Simulation summary

PET-MAD-S 1.6 (machine-learned potential) predicts that HfTaC$_2$ in P-6m2, no. 187 has an average volume per atom of 12.4 Å³ per atom.
DFT-LDA gives PbMgCl$_2$Br$_2$ in Cm, no. 8 an average volume per atom of 26.5 Å³ per atom.
optB86b-vdW predicts that ScYN$_2$ in P4/mmm, no. 123 (+0.8% uniaxial strain along [110]) has an average volume per atom of 13.1 Å³ per atom.
optB86b-vdW predicts that α-Bi$_2$Mg$_3$ in P-3m1, no. 164 has an average volume per atom of 28.1 Å³ per atom.
PET-MAD-S 1.6 (machine-learned potential) gives ZrHf$_3$O$_8$ in I-42m, no. 121 (-3% uniaxial strain along [001]) an average volume per atom of 10.9 Å³ per atom.
Experimentally, BaS2 (C2/c) has a volume of 29.04 Å³/atom (diffraction). PET-OMat-S (machine-learned potential) gives BaS$_2$ in Cmcm, no. 63 an average volume per atom of 33.7 Å³ per atom.
As measured, unstrained TiNiO3 (R-3) has a volume of 10.08 Å³/atom (diffraction). DFT (PBE) gives ilmenite TiNiO$_3$ (+2.4% uniaxial strain along [1-100]) an average volume per atom of 10.3 Å³ per atom.
DFT-LDA predicts that SnGe$_2$Se$_2$Te in P3m1, no. 156 has an average volume per atom of 24.4 Å³ per atom.